Sc6Hf2WC8 (space group #8) by r2SCAN meta-GGA => volume 13 Å³ per atom
K24Bi7AuCl48 (space group #2) by HSEsol => E_f -1.7 eV atom⁻¹
Na2La2Ag(BO3)3 (space group #46) by r2SCAN meta-GGA => ΔG_O* − ΔG_OH* 0.90 eV, OH* binding free energy ΔG_OH 2.05 eV, abs(ΔG_O* − ΔG_OH* − 1.6 eV) 0.70 eV
Cu4CdZnGe2O8 (space group #13) by r2SCAN meta-GGA => net magnetic moment μ 0.0 μB/atom
PdSiSe3 (space group P4212) by rev-vdW-DF2 => net magnetic moment μ 0.0 μB/atom
Nb2O5 (space group #12) by r2SCAN+rVV10 => E_f -2.8 eV atom⁻¹ [lab value: Nb2O5 (high-temperature form, P2/m): formation enthalpy = -454 kcal/mol (298 K)]
Zn(IO3)2 (space group Pa-3) by r2SCAN meta-GGA => volume 17 Å³ per atom
Ba4Zr27InPb4 (space group #35) by r2SCAN meta-GGA => volume 28 Å³ per atom
Hf8Cd2Al2N5 (space group R3m) by r2SCAN meta-GGA => elastic shear modulus 101 GPa, modulus of elasticity in tension 251 GPa
Hf2TaC2Te (space group #194) by r2SCAN meta-GGA => ρ 12.54 g/cc, E_compound − E_competing phases 171 meV atom⁻¹, E_coh 7.16 eV atom⁻¹, density of states at the Fermi level 0.25 per eV per atom
cuprite Cu2O by HSE06+D3 => volume 13 Å³ per atom [lab value: volume = 12.97 Å³/atom (diffraction)]
BeSi4O9 (space group #5) by HSEsol => E_f -3.0 eV atom⁻¹